When ZrSeTe [P3m1] is calculated with PBE+D3(BJ), the mean atomic volume is 26 Å³/atom. When LaSi2NbO8 [I-4m2] is calculated with r2SCAN, the mean atomic volume is 12 Å³/atom. We ran SevenNet-0 (machine-learned potential) on Li2MgAg4Zn intermetallic [C2/m] and found that its mean atomic volume is 17 Å³/atom. When Fe2O3 (iron oxide) [R-3c] is calculated with PET-OMat-S (machine-learned potential), the mean atomic volume is 11 Å³/atom. In the lab, Fe2O3 (C2/c) shows a volume of 10.07 Å³/atom (293 K, diffraction). We ran r2SCAN+D3(BJ)-ATM on vacancy-ordered double perovskite Cs2PtBr6 [Fm-3m] and found that its mean atomic volume is 34 Å³/atom. When cubic CsPbCl3 [Pm-3m] is calculated with PBE+D3(BJ), the mean atomic volume is 36 Å³/atom. When CsPbCl3 (Pm-3m) is measured, the volume is 35.22 Å³/atom (diffraction). We ran PET-OMAD-S (machine-learned potential) on chalcopyrite CdSiAs2 [I-42d] and found that its mean atomic volume is 24 Å³/atom. When YCd4SbS4 [P4/mmm] is calculated with PBE, the mean atomic volume is 25 Å³/atom. We ran PBEsol on cubic perovskite SrHfO3 and found that its mean atomic volume is 14 Å³/atom. We ran MACE-MPA-0 (machine-learned potential) on willemite-II Si3N4 [I-43d] and found that its mean atomic volume is 10 Å³/atom. Experiment gives Si3N4 (P63/m) a volume of 10.39 Å³/atom (200 K, diffraction). We ran MACE-MPA-0 (machine-learned potential) on TiGeSi2N4O2 [P1] and found that its mean atomic volume is 13 Å³/atom. When Zr3VO8 [Immm] is calculated with PBE, the mean atomic volume is 12 Å³/atom. We ran PBE on TiZrO4 (titanium zirconium oxide) [Pc] and found that its mean atomic volume is 11 Å³/atom. When Fe3CoB2 (iron cobalt boride) [Fmm2] is calculated with PBE, the mean atomic volume is 9 Å³/atom. When Cd4TeSe3 [P6_3mc] is calculated with PET-OMat-S (machine-learned potential), the mean atomic volume is 31 Å³/atom. We ran EAM (force field) on MoAu [R-3m] and found that its mean atomic volume is 17 Å³/atom. We ran MACE-MPA-0 (machine-learned potential) on CuZnSe2 (copper zinc selenide) [R3m] and found that its mean atomic volume is 22 Å³/atom. We ran r2SCAN on ZrSiO4 [I41/amd] and found that its mean atomic volume is 11 Å³/atom. In the lab, it shows a volume of 10.94 Å³/atom (diffraction). When InGaPAs [R3m] is calculated with PBE, the mean atomic volume is 25 Å³/atom. We ran PET-OMat-S+D3(BJ) (machine-learned potential) on layered hexagonal AlN and found that its mean atomic volume is 10 Å³/atom. In experiments on AlN (P63mc), the volume is 10.43 Å³/atom (diffraction). We ran MACE-MPA-0 (machine-learned potential) on BaCu2B2O6 [I4/mcm] (remark: not the ground state) and found that its mean atomic volume is 15 Å³/atom. When Al4GeO8 [C2/m] is calculated with MACE-MPA-0 (machine-learned potential), the mean atomic volume is 10 Å³/atom. We ran PBE on Pt3CoSi4 (platinum cobalt silicide) [P2_1/m] and found that its mean atomic volume is 14 Å³/atom. We ran PET-MAD-S 1.6 (machine-learned potential) on InGaTe5 (indium gallium telluride) [I-4] and found that its mean atomic volume is 34 Å³/atom.